Calculated properties

DFT-PBEsol run on L12 LuAl3 [Pm-3m] finished: density = 5.971 g/cm^3, mean nearest-neighbor separation = 2.930 angstrom, unit-cell edge length a = 4.144 angstrom, average Lu-site bond length (12 nearest neighbors) = 2.930 angstrom; vs experiment: a = 4.187 Å (powder)
DFT-PBEsol run on AuCaAs [F-43m] finished: density = 7.588 g/cm^3, mean nearest-neighbor separation = 2.809 angstrom, unit-cell edge length a = 6.488 angstrom, average As-site bond length (4 nearest neighbors) = 2.809 angstrom